Bi2Fe4O9 [Pbam], on the r2SCAN+U structure by LC-ωPBE -> calculated smallest direct gap 8.88 eV; vs lab value: Bi2Fe4O9 (Pbam): smallest direct gap 2.8 eV (film, optical)
YCd4O(BO3)3 [Cm], on the r2SCAN structure by HSE06 with spin-orbit coupling -> calculated smallest direct gap 3.90 eV
scheelite-type strontium tungsten oxide, r2SCAN-optimized structure by PBE0 -> calculated smallest direct gap 6.85 eV
aluminium antimonide, after r2SCAN+rVV10 structural relaxation by mBJ -> calculated smallest direct gap 2.27 eV; vs lab value: smallest direct gap 2.22 eV (300 K, optical)
BaH2 [Pnma] by r2SCANh -> calculated smallest direct gap 4.48 eV
chalcopyrite AgFeSe₂ [I4̄2d], r2SCAN-optimized structure by B3LYP -> calculated smallest direct gap 2.03 eV
defect chalcopyrite zinc gallium sulfide [I4̄], r2SCAN-optimized structure by QSGW with the vertex -> calculated smallest direct gap 4.12 eV
La3CuO2S3 [Pnma], on the r2SCAN structure by LC-ωPBE -> calculated smallest direct gap 6.54 eV
zinc(II) oxide, r2SCAN-optimized structure by r2SCANh -> calculated smallest direct gap 2.14 eV; vs lab value: band gap 3.2 eV (bulk)
Li2O [Fm-3m], on the r2SCAN structure by r2SCAN0 -> calculated smallest direct gap 8.35 eV
Nowotny–Juza lithium zinc phosphide, r2SCAN-optimized structure by B3LYP -> calculated smallest direct gap 2.88 eV
alpha-As2Te3 [C2/m] by r2SCAN+rVV10 -> calculated smallest direct gap 0.64 eV; vs lab value: band gap 1.0 eV (298 K)
cubic vanadium(II) oxide, after r2SCAN+U structural relaxation by CAM-B3LYP -> calculated smallest direct gap 7.03 eV
Ca3Cr2Si3O12 [Ia-3d] by MS2 -> calculated smallest direct gap 3.64 eV
CuCrO2 [R-3m] by HSE06+D3 -> calculated smallest direct gap 3.57 eV; vs lab value: smallest direct gap 3.24 eV (powder, 295 K, diffuse reflectance)
paratellurite (tellurium(IV) oxide) by DFT-PBE -> calculated smallest direct gap 2.88 eV; vs lab value: smallest direct gap 3.79 eV (alpha-TeO2 (paratellurite), powder, diffuse reflectance spectroscopy)